{"formula": "HgS", "sg": "P3121", "xc": "DFT-LDA", "average volume per atom [Å3/atom]": 20.0, "experimental value": "volume 23.55 Å³/atom (diffraction)"}
{"formula": "Nb4Ta2AsP5", "sg": "Cm, no. 8", "xc": "PET-MAD-S 1.6 (machine-learned potential)", "average volume per atom [Å3/atom]": 16.1}
{"formula": "Co2Ti2Ba2As4O", "sg": "I4/mmm, no. 139", "case": "(001) in-plane biaxial strain of +1.2%", "xc": "CHGNet 0.3.0 (machine-learned potential)", "average volume per atom [Å3/atom]": 20.4}
{"formula": "BaSrTi2O6", "sg": "Fm-3m", "xc": "PET-OMat-S+D3(BJ) (machine-learned potential)", "average volume per atom [Å3/atom]": 12.5}
{"formula": "PtCo3Fe2", "sg": "Cmmm, no. 65", "case": "(100) in-plane biaxial strain of -1.6%", "xc": "EAM (force field)", "average volume per atom [Å3/atom]": 11.2}
{"formula": "InPd2Sr2", "sg": "C2/c, no. 15", "case": "[001] axis strained uniaxially by +0.8%", "xc": "GGA-PBE", "average volume per atom [Å3/atom]": 26.4, "experimental value": "unstrained InPd2Sr2 (C2/c): volume 25.54 Å³/atom (diffraction)"}
{"formula": "Mo3Eu2Si4", "sg": "P2_1/c, no. 14", "xc": "PBE+U", "average volume per atom [Å3/atom]": 17.7}
{"formula": "AlGaO3", "sg": "Cm, no. 8", "case": "(001) in-plane biaxial strain of +1%", "xc": "MACE-MPA-0 (machine-learned potential)", "average volume per atom [Å3/atom]": 10.4}
{"formula": "ZrSnO3", "sg": "Pm-3m, no. 221", "xc": "r²SCAN", "average volume per atom [Å3/atom]": 14.2}
{"formula": "InBaP", "sg": "I4_1md, no. 109", "xc": "GGA-PBEsol", "average volume per atom [Å3/atom]": 29.0}
{"formula": "L12 NbRu3", "sg": "Pm-3m", "xc": "GGA-PBEsol", "average volume per atom [Å3/atom]": 14.3}
{"formula": "wurtzite SiGe", "sg": "P63mc", "case": "-3.6% uniaxial strain along [0001]", "xc": "GGA-PBEsol", "average volume per atom [Å3/atom]": 20.7}
{"formula": "monoclinic ZrO2", "sg": "P2_1/c, no. 14", "xc": "GGA-PBE", "average volume per atom [Å3/atom]": 12.0, "experimental value": "volume 11.74 Å³/atom (diffraction)"}
{"formula": "GaInSbAs", "sg": "Cm, no. 8", "xc": "GGA-PBEsol", "average volume per atom [Å3/atom]": 28.5}
{"formula": "V2Hf2Si3Ge", "sg": "Pm, no. 6", "xc": "SevenNet-l3i5 (machine-learned potential)", "average volume per atom [Å3/atom]": 15.7}
{"formula": "lonsdaleite (C)", "case": "at 2 GPa", "xc": "GFN1-xTB (tight binding)", "average volume per atom [Å3/atom]": 5.6, "experimental value": "C (P63/mmc) at ambient pressure: volume 5.56 Å³/atom (diffraction)"}